Computed values

B27-TiB
functional: PBEsol
a-axis lattice constant: 6.057 Å
c: 4.526 Å
measured: a = 6.12, b = 3.06, c = 4.56 Å (diffraction, on the paper's own axes)

A15 V3Ge
functional: PBE
a-axis lattice constant: 4.763 Å
measured: a = 4.77 Å (A15)

Pd2MnSn [Fm-3m]
functional: HSE06+D3
a-axis lattice constant: 6.317 Å
measured: a = 6.38 Å (L21, 298 K)

CsSbS2 [P21/c]
functional: LAK
a-axis lattice constant: 8.173 Å
unit-cell edge length b: 9.846 Å
c: 7.084 Å
crystallographic angle β: 97.39 °
measured: a = 7.715, c = 7.059 Å (structure determination, on the paper's own axes)

Ca3Fe2Si3O12 [Ia-3d]
functional: BEEF-vdW
a-axis lattice constant: 12.222 Å
measured: a = 12.048 Å (andradite)

hexagonal Sn3Zr5 [P63/mcm]
functional: optB86b-vdW
a-axis lattice constant: 8.483 Å
c: 5.758 Å
measured: a = 8.461 Å (Mn5Si3 type)

orthorhombic Lu7CsSe11 [Cmce]
functional: PBEsol
a-axis lattice constant: 15.792 Å
unit-cell edge length b: 13.763 Å
c: 19.408 Å
measured: a = 15.849, b = 13.858, c = 19.509 Å (293 K, diffraction, on the paper's own axes)

orthorhombic CrCl2 [Pnnm]
functional: r2SCAN+rVV10
a-axis lattice constant: 5.889 Å
unit-cell edge length b: 6.554 Å
c: 3.438 Å
measured: a = 6.624, b = 5.974, c = 3.488 Å (X-ray powder diffraction, on the paper's own axes)

tetragonal Cs5P5Se12 [P-4]
functional: BEEF-vdW
a-axis lattice constant: 14.367 Å
c: 7.847 Å
measured: a = 13.968, c = 7.546 Å (292 K, diffraction)

monoclinic Cs2CO3 [P21/c]
functional: PBE+D3
a-axis lattice constant: 6.194 Å
unit-cell edge length b: 10.451 Å
c: 8.031 Å
crystallographic angle β: 96.39 °

orthorhombic HgSO4 [Pmn21]
functional: optB86b-vdW
a-axis lattice constant: 6.624 Å
unit-cell edge length b: 4.816 Å
c: 4.878 Å
measured: a = 6.581, b = 4.785, c = 4.821 Å (diffraction, on the paper's own axes)

Ba3NiSb2O9 [P63mc]
functional: PBE0
a-axis lattice constant: 5.794 Å
c: 14.302 Å
measured: a = 5.837, c = 14.392 Å (diffraction)

K3B6O10Cl [R3m]
functional: PBE+D3
a-axis lattice constant: 10.110 Å
c: 8.893 Å
measured: a = 10.062, c = 8.836 Å (293 K, diffraction)

Li2O [Fm-3m]
functional: r2SCAN+D4
a-axis lattice constant: 4.560 Å
measured: a = 4.62 Å (fluorite, X-ray diffraction)

half-Heusler NiMnSb
functional: r2SCANh
a-axis lattice constant: 5.901 Å
measured: a = 5.929 Å (C1_b)

Cu
functional: rVV10
a-axis lattice constant: 3.648 Å
measured: a = 3.61 Å (fcc, 298 K)